First-principles data

compound & symmetry & case & theory & remark & result & experiment \\
\hline
ScVO4 & P2/c & - & PBEsol & without LO-TO splitting & highest-frequency Γ mode without LO–TO splitting 846 cm^-1 & ScVO4 (I41/a): highest zone-centre phonon = 826.1 cm⁻¹ (powder, Raman) \\
NaLi2BiBr6 & R-3 & under biaxial strain of +2.25% in the (0001) plane & r2SCAN & - & unit-cell parameter a 7.138 angstrom; c lattice constant 20.39 angstrom; calculated density 4.016 g/cm³; avg. NN distance rNN 2.755 angstrom; shortest Na–neighbor distance in the first coordination shell 2.978 angstrom; maximum first-shell bond length around sodium 2.978 angstrom & - \\
Mg4ZnO5 & I4/m & - & MACE-MPA-0 (machine-learned potential) & - & VRH shear modulus G 101.9 GPa; polycrystalline Young's modulus (Hill) 250.4 GPa; Poisson's ratio (Voigt–Reuss–Hill average) 0.229; longitudinal sound speed in the polycrystalline material 8.366 km s⁻¹; transverse elastic wave velocity in the polycrystal 4.963 km s⁻¹; Debye temperature from elastic constants 766.3 K & - \\
In3AlGa2Sb6 & P31m & - & PBEsol & - & computed E_gap 0.00 eV & - \\
rutile SnO2 & - & under biaxial strain of +3.6% in the (110) plane & HSE06 & - & computed Eg (direct) 2.092 eV & unstrained SnO2 (P42/mnm): band gap = 3.6 eV (0 K) \\
Sn3Si5 & R3m & - & GFN1-xTB (tight binding) & - & cell volume per atom 25.8 A^3/atom & - \\
Nb4B2SnS & P-6m2 & - & HSE06 & without LO-TO splitting & highest-frequency Γ mode without LO–TO splitting 670 cm^-1 & - \\
Mo2Cr3Fe & R-3m & under an applied pressure of 12 GPa & MS-B86bl & - & DOS near EF (about ±0.2 eV) 1.267 states/eV per atom & - \\
VNb4 & R-3m & in the VMo4 lattice & r2SCAN & - & c-axis resistivity–mean free path product 4.316 10⁻¹⁶ Ω m² & - \\
YGaAl3N5 & Imm2 & - & LDA & - & CBM effective mass 0.50 mₑ & - \\
TiTaZn4 & P4/mmm & - & HSEsol+SOC & - & DOS near EF (about ±0.2 eV) 0.319 states/eV per atom & - \\
Y2Te3 & R-3c & - & r2SCAN & without LO-TO splitting & highest-frequency Γ mode without LO–TO splitting 184 cm^-1 & - \\
CsAgMgTe2 & I-4m2 & -1.5% uniaxial strain along [100] & r2SCAN & - & static dielectric constant ε0 9.5 & - \\
KScTe2 & R-3m & - & PBEsol & - & computed E_gap 0.67 eV & - \\
β1-Cu3Al & Fm-3m & uniaxial strain ∥ [111]: -1.5% & MS-PBEl & - & cell volume per atom 12.0 A^3/atom & - \\
Au3Co2NiO6 & C2/m & - & PBEsol & not the ground state & cell volume per atom 10.9 A^3/atom & - \\